GGA-PBE gives Ba₂Hf₂N₃H₃ (P-4m2) a theoretical bandgap energy of 1.36 eV.
GGA-PBEsol predicts that cubic CsPbF3 (Pm-3m) (-1.5% uniaxial strain along [001]) has a mean atomic volume of 22.0 Å3/atom. Experimentally, unstrained CsPbF3 (Pm-3m) has a volume of 22.12 Å³/atom (diffraction).
r²SCAN predicts that In₂PAs (Pmn2₁) has a compression modulus of 63 GPa.
revPBE+D3(BJ) gives Zn₄SiGe₃N₈ (P1) (under uniaxial strain of +2.4% in the [010] direction, other dimensions fixed) a theoretical lowest direct band-gap energy E_dir of 2.041 eV.